Simulation summary

MnRh (space group Pm3̄m, no. 221) by GGA-PBE -> single-crystal elastic constant C12 144.3 GPa, single-crystal elastic constant C44 108.3 GPa, maximum local spin moment 3.472 μ_B; vs observed: MnRh (tetragonal CuAu (L1_0) type, P4/mmm): ordered moment 2.3 μB (for Mn, 77 K, neutron diffraction)
L12 HfAl₃ by PET-OMat-S (machine-learned potential) -> mean atomic volume 17.1 Å^3/atom
BaSrZrNbO6 (space group F-43m) by SCAN (remark: doubtful: it includes the strain energy of another functional's geometry) -> formation enthalpy -3.40 eV/atom
Al₂PAs (space group P3m1, no. 156), (0001) plane strained biaxially by +1% by r2SCAN meta-GGA -> theoretical band gap 1.76 eV
Ga4ScAlN6 (space group Cm), -3.6% uniaxial strain along [001] by r2SCAN meta-GGA -> hole effective mass (harmonic mean over directions) 0.828 mₑ, energy relative to the unstrained structure 10.80 meV/atom, uniaxial stress (tension positive) -7.998 GPa
Sc₂O₃ (space group R3m, no. 160), [11̄00] axis strained uniaxially by -0.5% by PET-OMat-S+D3(BJ) (machine-learned potential) -> mean atomic volume 12.3 Å^3/atom; vs observed: unstrained Sc2O3 (Ia-3): volume 11.92 Å³/atom (diffraction)
TaNb2TiN4 (space group R3m) by revPBE -> mean atomic volume 10.7 Å^3/atom
MnGeO₄ (space group Cmmm, no. 65) by GGA-PBE -> formation enthalpy -1.65 eV/atom
T2-Mo₅B₂Si by r2SCAN meta-GGA -> D(E) averaged from about 0.4 eV below to about 0.4 eV above E_F 0.591 states/eV per atom
ZrMoN₂ (space group P3̄m1, no. 164) by PET-OMat-S (machine-learned potential) -> bulk modulus 258 GPa
LiTaO₃ (space group P4/mbm, no. 127) by optB88-vdW -> conduction-band effective mass 0.46 mₑ
CsLuZr₂O₆ (space group Amm2, no. 38), at 1.5 GPa by MACE-MPA-0+D3(BJ) (machine-learned potential) -> mean atomic volume 14.8 Å^3/atom
In₃PAsSb (space group P3m1, no. 156) by SCAN -> mean atomic volume 29.2 Å^3/atom
V₄GaS₈ (space group F4̄3m, no. 216), [001] axis strained uniaxially by +1.2% by CHGNet 0.3.0 (machine-learned potential) -> mean atomic volume 17.7 Å^3/atom; vs observed: unstrained V4GaS8 (F-43m): volume 17.34 Å³/atom (diffraction)
PdCoGe (space group P6₃/mmc, no. 194) by GGA-PBEsol (remark: not the ground state; doubtful) -> spin polarization near the Fermi level -35.92 %, maximum local spin moment 1.027 μ_B
FeCoNi₂ (space group Pmmm, no. 47), (001) in-plane biaxial strain of -3%, no out-of-plane cell relaxation by revPBE -> D(E) averaged from about 0.2 eV below to about 0.2 eV above E_F 0.799 states/eV per atom, average v_F 2.959 10⁵ m/s, spin polarization near the Fermi level -61.03 %, maximum local spin moment 2.577 μ_B